DFT results

MnCr$_{8}$Hf$_{7}$F$_{48}$ in P$\bar{1}$ | r2SCAN+U (remark: the magnetic order is undecided) | magnetic moment 0.55 μB per atom
FeCo14Ga in Cmmm | DFT-r2SCAN | largest atomic moment 2.97 μB | magnetisation 1.90 T | size of the spin polarisation at Fermi level 68 % | lead of parallel spins over the best other order 73 meV per magnetic atom
silicon monotelluride (SiTe) in Cmc2$_{1}$ | the RPA on parting layers (on PBEsol's orbitals, with r2SCAN+rVV10's spacing and relaxation) | exfoliation energy by the RPA 17.5 meV/Å²
half-Heusler HoPtBi | DFT-r2SCAN (remark: 4f moments left out) | magnetic moment 0.00 μB per atom
Ca$_{9}$Sn$_{3}$O$_{2}$ in P$\bar{3}$m1 | DFT-r2SCAN | shear modulus 43 GPa | Young's modulus 100 GPa
ScPd$_{5}$ in P6/mmm | DFT-r2SCAN | density 9.35 g/cm³ | energy above competing phases 266 meV/atom | cohesive energy 4.43 eV/atom | states at Fermi level 0.79 per eV per atom
(11$\bar{2}$0) Mn$_{2}$FeCr$_{3}$O$_{8}$ surface in R$\bar{3}$m | r2SCAN+U | surface energy 1.96 J/m²
rock-salt strontium sulfide in Fm$\bar{3}$m, no spin | DFT-r2SCAN | volume 27.6 Å³ per atom; vs measured: SrS (Fm-3m): volume = 27.27 Å³/atom (diffraction)
Y$_{3}$Ge$_{6}$N$_{11}$ in P4bm | DFT-HSE06 | calculated least direct gap 4.19 eV | calculated band gap with spin-orbit coupling 4.07 eV | density 5.28 g/cm³ | energy above competing phases 42 meV/atom
sodium hydrosulfide (NaSH) in P2$_{1}$/m | DFT-HSE06 | calculated band gap 4.49 eV
MgPd$_{7}$Si$_{2}$ in I4/mmm | DFT-r2SCAN | formation energy -0.64 eV per atom
AuCu3-type ScGa$_{3}$ | DFT-r2SCAN | elongation of the equilibrium shape 1 | flatness of the equilibrium shape 1 | share of the equilibrium shape on its main form of face 81 % | mean surface energy of the equilibrium shape 0.876 J/m² | formation energy of a 5 nm particle -0.391 eV per atom | sphericity of the equilibrium shape 0.90